Simulation summary

PbPtSe<sub>4</sub>, two-dimensional crystal
functional: r2SCAN
ionization energy: 5.63 eV

tetragonal BaSrTa<sub>2</sub>O<sub>6</sub> (space group P4/mmm)
functional: PET-MAD-S 1.6 (machine-learned potential)
volume: 13.3 Å³/atom

trigonal HfVSe<sub>4</sub> (space group P-3m1), +2% biaxial strain in (0001), no Poisson relaxation
functional: PBE
density of states within about 0.4 eV of the Fermi level: 0.466 states/eV per atom
spin polarisation near the Fermi level: 69.98 %
largest spin moment on one atom: 1.643 μB

1T-TiTe2 (space group P-3m1)
functional: r2SCAN+rVV10
density of states within about 0.2 eV of the Fermi level: 0.391 states/eV per atom
mean Fermi velocity: 4.035 10⁵ m/s

tetragonal CoNiGeSi (space group P4mm)
functional: PBEsol
remark: without LO-TO splitting
top optical phonon: 374 cm-1

cubic PbTiO<sub>3</sub> (space group Pm-3m), initialized in Pm-3m symmetry
functional: PBE+rVV10L
volume: 12.3 Å³/atom
measured: PbTiO3 (P4mm): volume = 12.63 Å³/atom (diffraction)

Pd2AuAg (space group Fm-3m), on the lattice of Pd2AuIn
functional: LDA
remark: doubtful
density of states within about 0.2 eV of the Fermi level: 0.559 states/eV per atom
mean Fermi velocity: 3.484 10⁵ m/s

Ta4WC5 (space group R-3m)
functional: revPBE
theoretical band gap: 0.00 eV

monoclinic Hf<sub>2</sub>TiGeSi<sub>4</sub> (space group Pm), uniaxial strain ∥ [010]: +1.2%
functional: PET-OMat-S (machine-learned potential)
energy relative to the unstrained cell: 0.853 meV/atom
uniaxial stress, positive in tension: 1.359 GPa

cubic Au (space group Fm-3m)
functional: WC
density of states within about 0.2 eV of the Fermi level: 0.284 states/eV per atom
mean Fermi velocity: 13.37 10⁵ m/s
shear modulus (Hill average): 23.70 GPa
Young's modulus (Hill average): 68.04 GPa
elastic constant C11: 192.3 GPa
elastic constant C12: 166.1 GPa
measured: shear modulus = 27 GPa, Young's modulus = 81 GPa (fcc, 293 K), C11 = 186 GPa (fcc, single crystal, 298 K), C12 = 166 GPa (single crystal)

monoclinic In<sub>7</sub>P<sub>6</sub>As (space group Cm)
functional: PBEsol
mean electron mass: 0.03 m_e

hexagonal HfWN<sub>2</sub> (space group P-6), under biaxial strain of +0.8% in the (0001) plane
functional: PBE
lattice constant a: 5.296 Å
lattice constant c: 5.833 Å
density: 13.73 g/cm³
mean distance to the nearest neighbour: 2.110 Å
shortest distance from W to its first shell of neighbours: 2.027 Å
longest distance from W to its first shell of neighbours: 2.164 Å

hexagonal Zn<sub>2</sub>Bi (space group P6/mmm)
functional: r2SCAN
remark: doubtful
density of states within about 0.2 eV of the Fermi level: 0.383 states/eV per atom

Mo2GeSn (space group P-6m2), at 4 GPa
functional: PET-MAD-S 1.6 (machine-learned potential)
volume: 16.9 Å³/atom

Ti3VSi2Ge2 (space group Pmmm)
functional: PET-OMAD-S (machine-learned potential)
remark: without LO-TO splitting
top optical phonon: 362 cm-1

trigonal TiMoN<sub>2</sub> (space group P3m1)
functional: PBEsol
energy of formation: -1.19 eV/atom